At the PBE level, the B_Si defect in sinoite (disilicon dinitride oxide) (substituted fraction x = 1/12) shows a largest spin moment on one atom of 0.199 μB.
According to r2SCAN+rVV10, the Hg_In defect in YScInN3 (yttrium scandium indium nitride) (#44) (biaxial ε∥ = -1% on (100), doping level 1/5) has a largest spin moment on one atom of 0.138 μB.
According to r2SCAN+D3(BJ), the (010) surface plane of VNbO4 (vanadium niobium oxide) (#14) (4.7 Å thin film) has a largest spin moment on one atom of 1.377 μB.
According to r2SCAN, Cl substituting for O in tetragonal scheelite BiVO4 (I41/a) (12.5% Cl) (remark: doubtful: differences from other cells or methods may come from unequal k-meshes, smearings or other settings) has a largest spin moment on one atom of 0.679 μB.
According to revPBE+D3, a neutral As-on-Ga antisite in zinc-blende GaAs (F-43m) (54-atom cell) has a largest spin moment on one atom of 0.000 μB.
At the r2SCAN level, ZnCuAl4O8 (F-43m) shows a largest spin moment on one atom of 0.650 μB.
According to PBEsol, the O_F defect (1-fold site) in thallium tetrafluoroaluminate (#140) (substituted fraction x = 1/16) has a largest spin moment on one atom of 0.278 μB.
At the LDA level, a sheet of Cr3AlO4Cl4 (Amm2) (2 layers) shows a largest spin moment on one atom of 3.052 μB.
At the mBJ level, the In_Zn defect in MgZnF4 (magnesium zinc fluoride) (#65) (substituted fraction x = 1/4) shows a largest spin moment on one atom of 0.666 μB.
Experimentally, MnO2 (P42/mnm) has an ordered moment of 2.34 μB (rutile, for Mn, neutron scattering). At the PW91 level, beta-manganese dioxide (remark: not the ground state) shows a largest spin moment on one atom of 2.739 μB.
In the lab, NaCrSe2 (R-3m) shows an ordered moment of 2.3 μB (for Cr, neutron diffraction). According to LDA, NaCrSe2 (R-3m) has a largest spin moment on one atom of 3.370 μB.
According to PBE+D3(BJ), the neutral V_P defect (site 1 of 5) in GaB4P5 (#8) (supercell size: 30 atoms) has a largest spin moment on one atom of 0.532 μB.
According to RPBE, V substituting for Hf in Ba3ZrHf2O9 (P4/mmm) (1 in 4) has a largest spin moment on one atom of 0.901 μB.
Experimentally, NdN (Fm-3m) has an ordered moment of 2.69 μB (for Nd, powder neutron diffraction). At the LDA level, rock-salt neodymium nitride shows a largest spin moment on one atom of 2.981 μB.
At the PBEsol level, Ba3CaRu2O9 (P63/mmc) shows a largest spin moment on one atom of 1.219 μB.
According to revPBE, the neutral V_Si defect (site 3 of 3) in ZrSi5C6 (#146) (supercell size: 24 atoms) has a largest spin moment on one atom of 0.314 μB.
At the PBEsol level, the (010) surface plane of Na2CuF4 (sodium copper fluoride) (#14) (9.2 Å thin film) shows a largest spin moment on one atom of 0.692 μB.
According to LDA, a 2D form of Cr2Se2Te (#160) (1L) has a largest spin moment on one atom of 3.007 μB.
As measured, Mn3Sn (P63/mmc) has an ordered moment of 2.54 μB (single crystal, for Mn, single-crystal neutron diffraction at 300 K). At the PBEsol level, intermetallic Mn3Sn (#194) shows a largest spin moment on one atom of 1.733 μB.
At the HSE06 level, Ba2RuNbO6 (barium ruthenium niobium oxide) (#123) shows a largest spin moment on one atom of 0.817 μB.
At the PBE level, iron antimonate (#109) shows a largest spin moment on one atom of 2.670 μB, a density of states within about 0.4 eV of the Fermi level of 0.265 states/eV per atom and a spin polarisation near the Fermi level of -58.34 %.
At the r2SCAN level, a (110)-oriented CsCl-type GdCd surface (#221) (21.0 Å thin film) shows a largest spin moment on one atom of 7.413 μB.
According to PBEsol, a (001)-oriented CuZn2As2O8 surface (#2) (18.8 Å thin film) has a largest spin moment on one atom of 0.609 μB.
At the r2SCAN+rVV10 level, TaV2MoO6 (R3) shows a largest spin moment on one atom of 2.079 μB.
At the PBE+U level, ScBi2FeO6 (scandium bismuth iron oxide) (#146) (remark: not the ground state) shows a largest spin moment on one atom of 4.346 μB.
According to PBE+D3(BJ), a sheet of CuC2N2S2 (P-1) (1 layer) (remark: not the ground state) has a largest spin moment on one atom of 0.422 μB.
According to PBEsol, a (111)-oriented L12 CuNi3 surface (10.1 Å thin film) has a largest spin moment on one atom of 0.562 μB.
At the HSE03 level, a slab cut parallel to the (110) plane of titanium dioxide (thickness of about 10 Å, with substitution of the outermost O by Se) shows a largest spin moment on one atom of 0.309 μB.
At the r2SCAN level, Sr3CdIrO6 (strontium cadmium iridium oxide) (#167) shows a largest spin moment on one atom of 0.429 μB.
At the HSEsol level, the (100) surface of MgFeF4 (Cmmm) (13.3 Å film) shows a largest spin moment on one atom of 3.446 μB.
According to r2SCAN+D3(BJ), a neutral Al vacancy (site 3 of 4) in GaAl4P5 (Cm) (30-atom cell) has a largest spin moment on one atom of 0.260 μB.
According to PBEsol, the N_O defect in BCT-zinc oxide (biaxial ε∥ = +3% on (001), doping level 1/16) has a largest spin moment on one atom of 0.267 μB.